Crystal; Symmetry; Case; lab value; Theory; Remark; Result
NbTi3C2; Pm; -; -; r²SCAN; -; V/N 13.4 Å³/atom
ordered Sc0.25In0.75N; No. 215; -; -; r²SCAN; -; lowest optical phonon frequency at Γ (imaginary shown as negative) 118.2 cm⁻¹
BaTe; Pm-3m; -1.5% biaxial strain in the (001) plane; -; HSE06; -; calculated energy gap 1.38 eV
Y2Se2Te; No. 164; -; -; r²SCAN-L; -; direction-averaged hole mass m_h (harmonic mean) 0.345 m0
rock-salt NbC; -; under uniaxial strain of +0.75% in the [111] direction; unstrained NbC (Fm-3m): zone-centre TO phonon = 17 THz (zone-centre optical mode, TO and LO not distinguished); HSE06; without LO-TO splitting; ω_max(Γ) 540 cm⁻¹
SrZnC2O6; R-3; +0.75% biaxial strain in the (10-10) plane; -; BLYP; -; "strain energy per atom 0.398 meV per atom; direction-averaged in-plane stress σ_ip (positive for tension) 0.741 GPa"
CoPdAg2In; No. 156; ε_biax = +2.4% in the (0001) plane; -; GGA-PBEsol; -; magnetic moment per atom 0.39 μ_B/atom
BeCd2ZnSe4; No. 160; -; -; LMBJ; -; calculated energy gap 2.22 eV
Sr2Ru4Ge2AsP; No. 38; -; -; MACE-MPA-0 (machine-learned potential); -; "Hill shear modulus 47.87 GPa; Hill-averaged Young's modulus 116.2 GPa; largest normal-mode wavenumber at the simulation cell's Brillouin-zone center 330.0 cm⁻¹; mixing enthalpy with respect to I4mm SrRu2GeP and I4mm SrRu2GeAs -5.849 meV per atom; Hill-averaged Poisson ratio 0.214; speed of sound (longitudinal, polycrystalline) 4.309 km s⁻¹"
CdSn2As2; No. 166; -; -; r²SCAN+rVV10; -; "lattice parameter a 4.044 Å; unit-cell parameter c 25.66 Å; D_calc 6.851 g/cm³; mean nearest-neighbour distance 2.780 Å"
YScCu2Ga2; P-3m1; at 9 GPa; -; vdW-DF3-opt1; -; near-Fermi-level density of states (DOS, window half-width ≈ 0.2 eV) 0.497 states/eV per atom
Rb2NaIrCl6; No. 87; -; -; GGA-PBEsol; -; "elastic modulus C33 36.26 GPa; elastic modulus C44 3.38 GPa; Hill-averaged Poisson ratio 0.367; speed of sound (longitudinal, polycrystalline) 2.942 km s⁻¹; transverse sound velocity v_t of the polycrystalline aggregate 1.348 km s⁻¹; Debye temperature from elastic wave velocities 153.4 K"
InGaAsBi; No. 24; -; -; GGA-PBEsol; "metallic, and in good metals electrons carry most of the heat; the lattice part leaves out scattering by electrons, so may be too high"; "lowest optical phonon frequency at Γ (imaginary shown as negative) 34.77 cm⁻¹; direction-averaged lattice contribution to the thermal conductivity at room temperature 3.531 W/(m K); orientation-averaged phonon thermal conductivity at room temperature for isotopically pure material 3.535 W/(m K)"
Cs3TaO2S2; No. 44; at the lattice parameters of Cs3VO2S2; -; PBEsol+U; -; calculated energy gap 3.25 eV
Mg3Zn2S3Se2; No. 160; under uniaxial strain of -0.75% in the [1-100] direction; -; HSE06; -; calculated minimum direct energy gap 3.141 eV
MgLaNi2Zn2; No. 164; -; -; SevenNet-0 (machine-learned potential); -; V/N 17.9 Å³/atom
Rb2InScS4; P-3m1; -; -; HISS; -; calculated energy gap 3.51 eV
Ti5CrSe6; P-31m; -; -; MACE-MPA-0 (machine-learned potential); -; heat of formation -0.94 eV/atom
Zr2ZnGa; No. 123; -; -; optPBE-vdW; -; V/N 18.9 Å³/atom
InPO4; I41/amd; -; InPO4 (Cmcm): volume = 11.75 Å³/atom (diffraction); r²SCAN; -; V/N 11.1 Å³/atom
Ba2MgF6; No. 139; -; -; HSE06+BSE; -; "electron–hole binding energy of the lowest direct excitonic state 1.208 eV; 589 nm refractive index with excitonic contributions included 1.611"
Rb2YScSe4; No. 10; under uniaxial strain of -1.2% in the [001] direction; -; DD-r²SCANH; -; calculated energy gap 3.13 eV
TaWAu8; No. 65; -; -; r²SCAN+SOC; -; heat of formation 0.04 eV/atom
YAu2Ge2; No. 139; pressurized to 6 GPa; -; GGA-PBEsol; -; lowest optical phonon frequency at Γ (imaginary shown as negative) 37.11 cm⁻¹
ClF; No. 14; pressurized to 4.5 GPa; -; rVV10; -; V/N 15.3 Å³/atom
Ca2Zn3S4Se; No. 119; -; -; vdW-DF2; -; heat of formation -1.36 eV/atom
Pt2Rh3Au4; No. 42; -; -; SCAN; doubtful: it includes the strain energy of another functional's geometry; heat of formation 0.15 eV/atom
Sc3Ru2Ir; P4/mmm; on the lattice of Sc3Ru2Ni; -; GGA-PBEsol; -; "phonon-limited basal-plane resistivity at room temperature 5.673 micro-ohm cm; c-axis ρ_e-ph at room temperature 5.363 micro-ohm cm; total EPC strength λ 0.240; electronic mean free path at room temperature 17.30 nm"
KAlF2Cl2; No. 123; -; -; GGA-PBEsol; -; incompressibility 56 GPa
In2NAs; No. 156; -; -; GGA-PBEsol; -; "near-Fermi-level density of states (DOS, window half-width ≈ 0.2 eV) 0.197 states/eV per atom; average Fermi velocity 3.561 10⁵ m/s; Drude plasma energy ħω_p averaged over directions 2.291 eV; free-carrier plasma energy in the ab plane 2.509 eV; orientationally averaged ρλ figure of merit 46.31 10⁻¹⁶ Ω m²; basal-plane ρλ 38.43 10⁻¹⁶ Ω m²"
La4O; No. 221; ε_biax = -2.4% in the (110) plane; -; HSE06; -; V/N 27.6 Å³/atom
La2O2Se; No. 139; ε_biax = -1% in the (001) plane; unstrained La2O2Se (P-3m1): volume = 20.44 Å³/atom (diffraction); r²SCAN; -; V/N 20.3 Å³/atom